Crystal	Space group	System	expt.	Method	Average volume per atom [Å^3/atom]
Rh2MgCaN2	Fmmm	-	-	MS-PBEl	15
Sr3OTe2	P-3m1	-	-	r2SCAN	30
NbTaCd4N6	C2	-	-	HISS	15
LiNaNb2S6	Pmm2	-	-	SevenNet-l3i5 (machine-learned potential)	27
orthorhombic caesium lead bromide	-	-	volume = 39.66 Å³/atom (293 K, diffraction)	HSE06	40
MoNaLiO4	I-4	-	-	BEEF-vdW	17
InTa3	P4/mmm	biaxial ε∥ = -2.4%, (100) plane	-	rev-vdW-DF2	18
Ga3BP4	R3m	at 20 GPa	-	r2SCAN	16